GeNb<sub>3</sub>OS<sub>4</sub> [P-6m2] was studied in CHGNet 0.3.0 (machine-learned potential) (remark: without LO-TO splitting), where its ω<sub>max</sub>(Γ) equals 935 cm⁻¹.
Within PET-OMAD-S+D3(BJ) (machine-learned potential), KLiS<sub>3</sub>Zr [Cmcm] (remark: without LO-TO splitting) is found to have an ω<sub>max</sub>(Γ) of 536 cm⁻¹.
dilithium carbonate (Li<sub>2</sub>CO<sub>3</sub>) [C2/c] was studied in PBE (remark: without LO-TO splitting), where its ω<sub>max</sub>(Γ) equals 1451 cm⁻¹. In experiments on Li2CO3 (C2/c), the highest zone-centre phonon is 1468 cm⁻¹ (powder, ATR infrared spectroscopy).
Within GFN1-xTB (tight binding), ZrSe2 [P-3m1] (remark: doubtful: it relaxed to a cell whose proportions differ from the given one's by over 8%; without LO-TO splitting) is found to have an ω<sub>max</sub>(Γ) of 188 cm⁻¹.
cubic perovskite lanthanum aluminum oxide was studied in PBEsol (remark: without LO-TO splitting), where its ω<sub>max</sub>(Γ) equals 680 cm⁻¹.
Within MACE-MPA-0 (machine-learned potential), rock-salt titanium monocarbide (remark: without LO-TO splitting) is found to have an ω<sub>max</sub>(Γ) of 461 cm⁻¹.
Within PBEsol, ordered Cd<sub>0.5</sub>Hg<sub>0.5</sub>S<sub>0.5</sub>Se<sub>0.5</sub> [P3m1] ((0001)-plane biaxial strain: -3%, cell clamped out of plane) (remark: without LO-TO splitting) is found to have an ω<sub>max</sub>(Γ) of 284 cm⁻¹.
Within PBEsol, CuKNa<sub>2</sub>O<sub>2</sub> [I4mm] (remark: without LO-TO splitting) is found to have an ω<sub>max</sub>(Γ) of 625 cm⁻¹.
Within SevenNet-l3i5 (machine-learned potential), InCuO [C2/m] (remark: without LO-TO splitting) is found to have an ω<sub>max</sub>(Γ) of 663 cm⁻¹.
Within PET-OMat-S (machine-learned potential), Ga<sub>4</sub>N<sub>3</sub>P [Amm2] (remark: without LO-TO splitting) is found to have an ω<sub>max</sub>(Γ) of 572 cm⁻¹.
Within PBE, ordered Ga<sub>0.5</sub>Al<sub>0.5</sub>As<sub>0.5</sub>Sb<sub>0.5</sub> [P3m1] ([0001] axis strained uniaxially by +0.8%) (remark: without LO-TO splitting) is found to have an ω<sub>max</sub>(Γ) of 310 cm⁻¹.
Within CHGNet 0.3.0 (machine-learned potential), Cd<sub>5</sub>CoO<sub>6</sub> [P3m1] (remark: without LO-TO splitting) is found to have an ω<sub>max</sub>(Γ) of 439 cm⁻¹.